DFT results

RbSnIO6 (space group P6322) | HSE06 | computed direct band gap 4.45 eV | computed electronic band gap E_g with SOC included 4.29 eV | density 4.59 g/cc | energy relative to competing phases 30 meV per atom
W2Ta2O11 (space group R-3m) | HSE06 | computed direct band gap 4.34 eV | computed electronic band gap E_g with SOC included 4.20 eV
α-TeO2 (space group P41212) | HSE06 | computed direct band gap 4.22 eV; vs experiment: smallest direct gap = 3.79 eV (alpha-TeO2 (paratellurite), powder, diffuse reflectance spectroscopy)
Ba4Bi2O (space group I4mm) | r²SCAN+rVV10 | computed direct band gap 0.86 eV
alpha-quartz SiO2 (space group P3221) | HSE06 | computed direct band gap 8.08 eV; vs experiment: SiO2 (P42/mnm): optical gap = 8.75 eV (single crystal, 290 K, optical absorption threshold)
NbOBr2Cl (space group P-421m) | r²SCAN+rVV10 | computed direct band gap 2.41 eV
NiLaB3O7 (space group Cmme) | r²SCANh | computed direct band gap 4.55 eV | computed electronic band gap E_g with SOC included 4.52 eV | density 5.23 g/cc | energy relative to competing phases -30 meV per atom
Sm2Si2O7 (space group P21/c) | HSE06 (remark: 4f levels left out) | computed direct band gap 6.50 eV